Simulation summary

wurtzite CoO (space group P63mc) | r²SCAN+U | largest site-resolved magnetic moment: 2.46 μB | μ_0M_s: 0.00 T | energy of the lowest non-ferromagnetic order relative to the ferromagnetic state: -56 meV per magnetic atom; vs experimental value: CoO (NaCl type, Fm-3m): ordered moment 3.8 μB (for Co, extrapolated to 0 K)
TiFeLaBaO6 (space group F-43m) | r²SCAN+U | E_form: -3.08 eV atom⁻¹
Fe3Si4As3 (space group R-3m) | r²SCAN | ρ_calc: 6.26 g/cm^3 | energy above the convex hull of competing phases: 243 meV atom⁻¹ | cohesive energy: 4.10 eV atom⁻¹
Mg4O(SO4)3 (space group P-43m) | r²SCAN | net magnetization: 0.00 μ_B/atom
TiHfPb2O6 (space group P4mm) | r²SCANh | calculated band gap: 3.55 eV
WKSbO6 (space group P4/nmm) | r²SCAN | ρ_calc: 6.27 g/cm^3 | energy above the convex hull of competing phases: 108 meV atom⁻¹ | cohesive energy: 5.12 eV atom⁻¹; vs experimental value: WKSbO6 (pyrochlore-related, Fd-3m): density 5.4886 g/cm³ (powder, calculated from X-ray cell)
Ta2HfYbGe2 (space group P4mm) | r²SCAN (remark: the magnetic order is undecided) | largest site-resolved magnetic moment: 0.42 μB | μ_0M_s: 0.11 T | abs(P(EF)): 59 % | energy of the lowest non-ferromagnetic order relative to the ferromagnetic state: 1.9 meV per magnetic atom
Na2Ni2Pd3S6 (space group Immm) | r²SCAN+rVV10 | E_form: -0.65 eV atom⁻¹
KVO3 (space group C2/c) | HSE | calculated band gap: 4.31 eV; vs experimental value: KVO3 (Pbcm): band gap 3.1 eV (powder, 295 K, diffuse reflectance)
RuZrSi (space group P-62m) | GGA-PBE | E_form: -0.94 eV atom⁻¹
CrPdRbF6 (space group P4/nmm) | r²SCAN+U | largest site-resolved magnetic moment: 2.42 μB | μ_0M_s: 0.42 T | energy of the lowest non-ferromagnetic order relative to the ferromagnetic state: 10.6 meV per magnetic atom
VF3 (space group Fd-3m) | r²SCAN+U | maximum spin polarization of the current over all directions: 0.0 % | max. AM spin splitting: 0.00 eV | average altermagnetic spin splitting: 0.000 eV | altermagnetic (AM) stabilisation energy ΔE = min(E_non-AM) − min(EAM): -15.2 meV per magnetic atom
Mn2Se3 (space group P-6m2) | r²SCAN | atomic volume: 22.8 Å³ per atom
KVO3·H2O (space group Pnma) | r²SCAN | E_form: -1.97 eV atom⁻¹
Ga2PdY (space group Cmcm) | r²SCAN | ρ_calc: 7.58 g/cm^3 | energy above the convex hull of competing phases: -22 meV atom⁻¹ | cohesive energy: 4.33 eV atom⁻¹ | total density of states (TDOS) at EF: 0.38 per eV per atom
SnAlCuS4 (space group Cmcm) | r²SCAN | shear modulus G: 36 GPa | Young's modulus E: 94 GPa